First-principles data

Crystal & Symmetry & System & Theory & Remark & Result & observed \\
\hline
OPb$_{3}$Si & Pm$\bar{3}$m & - & HSE06 & - & computed energy band gap 0.00 eV & - \\
LaNbO4 & P-4m2 & - & CHGNet 0.3.0 (machine-learned potential) & - & cell volume per atom 12.8 Å^3/atom & LaNbO4 (C2/c): volume = 13.85 Å³/atom (diffraction) \\
AlNi & P4/mmm & on the lattice of TiAl & PET-OMat-S (machine-learned potential) & without LO-TO splitting & highest Γ-point phonon frequency 93 1/cm & - \\
GeO$_{8}$Si$_{2}$Ti & P3m1 & at 20 GPa & HSEsol & - & computed energy band gap 6.28 eV & - \\
HfSSe & P$\bar{3}$m1 & - & PBE+D3(BJ) & doubtful: differences from other cells or methods may come from unequal k-meshes, smearings or other settings & C$_{44}$ 12.76 GPa & - \\
Hf$_{2}$MoN$_{4}$Zr & P4mm & - & r2SCAN & doubtful: it includes the strain energy of another functional's geometry & heat of formation -1.50 eV per atom & - \\
SeTe$_{3}$Zr$_{2}$ & P3m1 & +0.5% biaxial strain in the (0001) plane & LDA & - & cell volume per atom 28.0 Å^3/atom & - \\
Co & Fm$\bar{3}$m & - & r2SCAN & - & magnetic moment per atom 1.82 μB per atom & saturation moment per atom = 1.75 μB (fcc, 0 K) \\